In experiments on MoS1.5Se0.5 (alloy, P63/mmc), the optical gap is 1.79 eV (1 layer, photoluminescence). Calculations on a Te dopant on a Se site (TeSe) in ordered MoS<sub>1.5</sub>Se<sub>0.5</sub> (No. 164) (1 in 6) with HSE06@PBE yield a computed widest DOS gap near the Fermi level E<sub>F</sub> of 0.759 eV and a computed HOMO-LUMO gap of 0.759 eV.